First-principles data

hybrid DFT (HSE06) gives the orthorhombic ZnCd2Se3 (110) surface (Cmc21, no. 36) (film 8.2 angstroms in thickness) a calculated lowest direct bandgap of 2.615 eV. In the lab, bulk ZnCd2Se3 (alloy, P63mc) shows a band gap of 1.99 eV (295 K, photoluminescence).

hybrid DFT (HSE06) gives the rhombohedral ThSrCl6 (10-10) surface (R-3, no. 148) (film 7.8 angstroms in thickness) a calculated lowest direct bandgap of 5.791 eV.

DFT-PBEsol predicts that the (11-20) surface of B5SbAs4 (R3m) (3.4 Å film) has a calculated lowest direct bandgap of 1.369 eV.

BLYP+D3 gives the orthorhombic Ag3AsS4 (100) surface (Pmn21, no. 31) (film 7.7 angstroms in thickness) a calculated lowest direct bandgap of 1.603 eV.

HSE03 gives SrAs2O6 (P63/mcm) a calculated lowest direct bandgap of 5.706 eV.

HISS predicts that a (010)-oriented surface of pucherite (VBiO4) (film 5.9 angstroms in thickness) has a calculated lowest direct bandgap of 4.734 eV.

DFT (r2SCAN) predicts that the monoclinic Pb3S2Se (010) surface (P21/m, no. 11) (film 6.3 angstroms in thickness) has a calculated lowest direct bandgap of 1.150 eV.

HISS predicts that monoclinic AuScCaTe3 (P21/m, no. 11) has a calculated lowest direct bandgap of 0.590 eV and a harmonic average of the effective mass of holes over crystal directions of 0.207 m0.

r²SCAN+D3(BJ) gives monoclinic InBr3 (C2/m, no. 12) a calculated lowest direct bandgap of 3.155 eV.

hybrid DFT (HSE06) gives Ra2TeH2 (I4/mmm) a calculated lowest direct bandgap of 2.566 eV.

hybrid DFT (HSE06) predicts that CsZnI3 (C2/m) has a calculated lowest direct bandgap of 4.189 eV and a harmonic average of the effective mass of holes over crystal directions of 0.766 m0.

DFT-PBEsol gives the orthorhombic BaSbO2Cl (100) surface (Cmcm, no. 63) (film 5.8 angstroms in thickness) a calculated lowest direct bandgap of 2.469 eV.